First-principles data

Formula	Space group	System	Functional	Result	observed
Sc2Te3	Immm, #71	-	revPBE0	computed minimum direct band gap 2.050 eV	-
Zn4Te3Se	Amm2, #38	-	DFT-LDA	computed minimum direct band gap 0.692 eV	-
Pd3HgO6	Cmmm, #65	-	r²SCAN+rVV10	computed minimum direct band gap 0.393 eV	-
Na2Ag2ThS4	C2/m, #12	-	HSE	computed minimum direct band gap 2.573 eV	-
GaPSe4	P-42c	at 0.5 GPa	HSE06+D3	computed minimum direct band gap 2.658 eV	-
ZnGaAlS2O2	C2	-	B1WC	computed minimum direct band gap 2.819 eV	-
K2ThSnS4	P2/m, #10	in the Rb2ThSnS4 lattice	vdW-DF-cx	computed minimum direct band gap 1.791 eV	-
B2NP	Pmn21, #31	-	B1WC	computed minimum direct band gap 1.661 eV	-
wurtzite BP	P63mc	-1% biaxial strain in the (0001) plane	M06-HF	computed minimum direct band gap 7.694 eV	BP (F-43m): smallest direct gap = 4.25 eV (film, photo- and electroreflectance)
CaAs2S4	R-3m, #166	-	BEEF-vdW	computed minimum direct band gap 1.490 eV	-
BiGaO3	Cm	+2% biaxial strain in the (001) plane, other dimensions held	r²SCAN	computed minimum direct band gap 3.564 eV	-
GeSi3	I-42d	+3% uniaxial strain along [100], other dimensions held	HSE	computed minimum direct band gap 1.088 eV; strain energy per atom 9.090 meV atom⁻¹; tension-positive uniaxial stress 4.634 GPa	-
BaScAgS2Se	Cmcm, #63	P = 2 GPa	r²SCAN+D3(BJ)-ATM+SOC	computed minimum direct band gap 1.465 eV	-
Hg2Zn4TeSSe4	C2, #5	under +1.2% shear between [100] and [010]	HSE	computed minimum direct band gap 1.273 eV; strain energy per atom 0.375 meV atom⁻¹; σ_shear 0.393 GPa	-
W2Mo2S7Se	P3m1, #156	-	HISS+SOC	computed minimum direct band gap 1.387 eV	-
Zn2ScGa3O8	R-3m	-	DSH	computed minimum direct band gap 5.790 eV	-